When MgBe2As2 [P-3m1] is calculated with PBEsol+D3, the isotropic shear modulus μ (Hill approximation) is 41.68 GPa, the Hill Young's modulus E_H is 104.1 GPa, the elastic constant C11 is 146.6 GPa, the elastic constant C12 is 40.12 GPa and the elastic constant C13 is 24.14 GPa.
When Cu2InGaO4 [P2/m] is calculated with DFT-LDA, the CBM effective mass is 0.49 mₑ.
We ran r2SCAN meta-GGA on Ga6N3P2As [P3m1, #156] (+2.4% biaxial strain in the (0001) plane) and found that its N(E) within ~0.4 eV of E_F is 0.052 states/eV per atom, its strain energy is 12.35 meV/atom and its average in-plane stress (tensile positive) is 4.961 GPa.
We ran GGA-PBE on SrCoCO2 [P4/mmm, #123] and found that its net magnetization is 0.1 μB per atom.
We ran r2SCAN meta-GGA on Na2O [Pnma] (remark: doubtful) and found that its hole effective mass m_h* harmonically averaged over directions is 1.302 mₑ.
We ran SevenNet-0 (machine-learned potential) on magnesium metasilicate [Imm2, #44] and found that its isotropic shear modulus μ (Hill approximation) is 84.17 GPa, its Hill Young's modulus E_H is 214.8 GPa, its Poisson's ratio from the Hill-averaged bulk and shear moduli is 0.276, its longitudinal sound velocity v_l (polycrystalline) is 8.460 km/s, its isotropic aggregate V_S is 4.707 km/s and its elastic Debye temperature θ_D is 756.6 K. In the lab, MgSiO3 (Pnma) shows a shear modulus of 177 GPa (Brillouin scattering). In the lab, MgSiO3 (enstatite, Pbca) shows a Poisson's ratio of 0.22. In the lab, MgSiO3 (perovskite, Pnma) shows a longitudinal speed of sound of 10.94 km/s (298 K) and a transverse speed of sound of 6.7 km/s (isotropic aggregate value). In the lab, MgSiO3 (phase not stated) shows a Young's modulus of 90 GPa (ceramic) and a Debye temperature of 710 K.
We ran MS2 on Co2NiGe6 [P-3m1, #164] and found that its N(E) within ~0.2 eV of E_F is 0.312 states/eV per atom.
We ran GGA-PBE on a sheet of scandium sesquitelluride (+2% uniaxial strain along a shortest lattice vector, other dimensions held) and found that its mean NN distance is 2.890 Å, its height difference Δz between the highest and lowest atoms is 6.838 Å, its shortest bond length from Te to its first coordination sphere is 2.848 Å and its longest Te–neighbour distance in the first coordination sphere is 3.089 Å.
When CoNiO2 [R-3m, #166] (+2.4% biaxial strain in the (11-20) plane) is calculated with GGA-PBE, the lattice constant a is 2.946 Å, the lattice constant c is 15.51 Å, the calculated density is 6.565 g/cm^3, the mean NN distance is 2.100 Å, the shortest bond length from Co to its first coordination sphere is 2.109 Å and the longest Co–neighbour distance in the first coordination sphere is 2.188 Å.
When RuCuAl4 [P4/mmm, #123] is calculated with PET-OMAD-S (machine-learned potential), the bulk modulus K is 110 GPa.
When Nb3MoSi8 [P2/m, #10] is calculated with optB88-vdW, the N(E) within ~0.4 eV of E_F is 0.313 states/eV per atom.
When PdIrSi2 [Pmm2, #25] is calculated with GGA-PBEsol, the cell volume per atom is 14 Å3/atom.
When NaLaGe2O6 [I-42m, #121] (on the lattice of NaLaSn2O6) is calculated with WC (remark: doubtful: the gap is so narrow that the bands may be crossed or inverted), the calculated E_g is 0.0 eV.
We ran mBJ on Sn2Ge5Si5 [P1, #1] and found that its calculated E_g is 0.6 eV.
When Ag3AuS2 [Ibam, #72] is calculated with GGA-PBEsol (remark: doubtful: the gap is so narrow that the bands may be crossed or inverted), the calculated minimum direct energy gap is 0.202 eV.
We ran GGA-PBE on ZrGe2SiO8 [Pmmm, #47] and found that its cell volume per atom is 10 Å3/atom.